DFT results

When Ba3CrNb32O56 (space group Pm) is calculated with DFT-r2SCAN (remark: the magnetic order is undecided), the largest site-resolved magnetic moment is 2.99 Bohr magnetons and the spontaneous magnetization is 0.04 T.
We ran DFT-r2SCAN on orthorhombic Ni<sub>2</sub>RuRe<sub>3</sub>O<sub>11</sub>F (space group Pmma) and found that its ρ is 8.36 g/cm³, its signed distance to the hull of all other phases (positive above) is 55 meV per atom, its cohesive energy E<sub>c</sub> is 5.47 eV/atom and its N(E<sub>F</sub>) is 0.22 per eV per atom.
When 9R-SiC (space group R3m) is calculated with HSE06+D3, the total magnetic moment per atom is 0.00 Bohr magnetons per atom.
When InHf2ZrS6 (space group P-31m) is calculated with r2SCAN+rVV10, the enthalpy of formation is -1.59 eV/atom.
When tetragonal Cu<sub>2</sub>BeSiO<sub>4</sub> (110) (space group I-42m) is calculated with r2SCAN+rVV10 (remark: may be polar), the specific surface energy is 1.65 J/m^2.
We ran DFT-r2SCAN on cubic Cs<sub>2</sub>Mo<sub>3</sub>Te<sub>4</sub> (space group Pm-3m) and found that its volume is 36.5 Å³ per atom.
When monoclinic FeSi<sub>16</sub>C<sub>15</sub> (space group Cm) is calculated with DFT-HSE06, the calculated E<sub>g</sub> is 2.96 eV.
We ran DFT-r2SCAN on rhombohedral Hf<sub>3</sub>Hg<sub>2</sub>C<sub>2</sub> (space group R-3m) and found that its total magnetic moment per atom is 0.00 Bohr magnetons per atom.
We ran DFT-r2SCAN on trigonal Ti<sub>2</sub>TaSn<sub>2</sub>C<sub>2</sub> (space group P-3m1) and found that its ρ is 8.35 g/cm³, its cohesive energy E<sub>c</sub> is 6.23 eV/atom and its N(E<sub>F</sub>) is 0.448 per eV per atom.
We ran DFT-r2SCAN on triclinic Mg<sub>11</sub>BeSnSi<sub>11</sub>As<sub>24</sub> (-221) (space group P1) and found that its specific surface energy is 0.73 J/m^2.
When hexagonal W<sub>3</sub>Au<sub>2</sub>C<sub>2</sub> (space group P6<sub>3</sub>/mmc) (rich: C) is calculated with DFT-r2SCAN, the surface energy of the easiest face's energetically favored termination at the upper limit of the C chemical potential is 1.03 J/m^2 and the C-rich-limit work function ϕ of the energetically favoured termination of the easiest-to-form face is 4.88 eV.
We ran r2SCAN+U+rVV10 on triclinic Na<sub>2</sub>Fe<sub>3</sub>O<sub>6</sub> (space group P-1) and found that its volume is 11.4 Å³ per atom.
When monoclinic BaPd(SeO<sub>3</sub>)<sub>2</sub> (space group C2/c) is calculated with DFT-HSE06, the calculated minimum direct energy gap is 3.79 eV, the ρ is 4.70 g/cm³ and the signed distance to the hull of all other phases (positive above) is -18 meV per atom.
When monoclinic Hf<sub>5</sub>O<sub>2</sub> (space group C2/c) is calculated with DFT-r2SCAN, the modulus of elasticity in shear is 96 GPa and the modulus of elasticity is 241 GPa.
When Ca5Ag12CdTe12 (space group P-31m) is calculated with HSEsol, the calculated E<sub>g</sub> is 0.98 eV.
When tetragonal VW<sub>5</sub>Sn (space group I4/mmm) is calculated with DFT-r2SCAN, the modulus of elasticity in shear is 115 GPa and the modulus of elasticity is 290 GPa.
When the (110) surface of NaCu4Cd2ZnGa4 (space group P4/mbm) is calculated with DFT-r2SCAN, the electron work function is 3.77 eV.
When tetragonal Zr<sub>4</sub>Sn<sub>3</sub>SiTe<sub>4</sub> (space group P-42m) is calculated with DFT-r2SCAN, the total magnetic moment per atom is 0.00 Bohr magnetons per atom.
We ran r2SCAN+rVV10 on rhombohedral Y<sub>6</sub>ZrN<sub>6</sub>F<sub>2</sub> (space group R-3m) and found that its total magnetic moment per atom is 0.00 Bohr magnetons per atom.
We ran DFT-r2SCAN on orthorhombic LaCl<sub>3</sub> (lanthanum trichloride) (space group Cmcm) and found that its volume is 26.6 Å³ per atom.
When monoclinic Cd<sub>5</sub>Be<sub>2</sub>O<sub>7</sub> (space group C2) is calculated with DFT-HSE06, the calculated minimum direct energy gap is 1.91 eV.
When tetragonal SrBeF<sub>4</sub> (strontium tetrafluoroberyllate) (space group I4<sub>1</sub>/a) is calculated with DFT-HSE06, the calculated E<sub>g</sub> is 10.04 eV.
We ran r2SCAN+rVV10 on rhombohedral Ba<sub>2</sub>Pt (0001) (space group R-3m) and found that its electron work function is 2.62 eV.
When cubic CaAl<sub>3</sub> (110) (space group Pm-3m) is calculated with DFT-r2SCAN, the specific surface energy is 0.74 J/m^2.
When rhombohedral CdIn<sub>4</sub>As<sub>4</sub>S (space group R3m) is calculated with r2SCAN+rVV10, the B<sub>0</sub> is 60 GPa.
We ran DFT-r2SCAN on tetragonal TaMo<sub>4</sub> (space group I4/m) and found that its B<sub>0</sub> is 261 GPa.
We ran DFT-r2SCAN on hexagonal LaPt<sub>2</sub>B (space group P6<sub>2</sub>22) and found that its volume is 17.8 Å³ per atom. In the lab, it shows a volume of 17.38 Å³/atom (diffraction).
We ran DFT-r2SCAN on monoclinic YMg<sub>3</sub>BeB<sub>27</sub> (space group Cm) and found that its enthalpy of formation is -0.20 eV/atom.
When trigonal Mg<sub>10</sub>(CN<sub>2</sub>)<sub>9</sub>BrCl (space group P-3m1) is calculated with r2SCAN+rVV10, the ρ is 2.61 g/cm³, the signed distance to the hull of all other phases (positive above) is 22 meV per atom and the cohesive energy E<sub>c</sub> is 5.39 eV/atom.
When cubic Pd<sub>11</sub>Ge<sub>2</sub>Te<sub>2</sub> (space group Fd-3m) is calculated with r2SCAN+rVV10, the total magnetic moment per atom is 0.00 Bohr magnetons per atom.
We ran DFT-r2SCAN on orthorhombic CsRbF<sub>2</sub> (space group Pnma) and found that its ρ is 4.36 g/cm³, its signed distance to the hull of all other phases (positive above) is 21 meV per atom and its cohesive energy E<sub>c</sub> is 3.63 eV/atom.
When monoclinic Sr<sub>7</sub>Si<sub>21</sub>N<sub>32</sub> (space group Pm) is calculated with DFT-r2SCAN, the ρ is 3.79 g/cm³ and the signed distance to the hull of all other phases (positive above) is 40 meV per atom.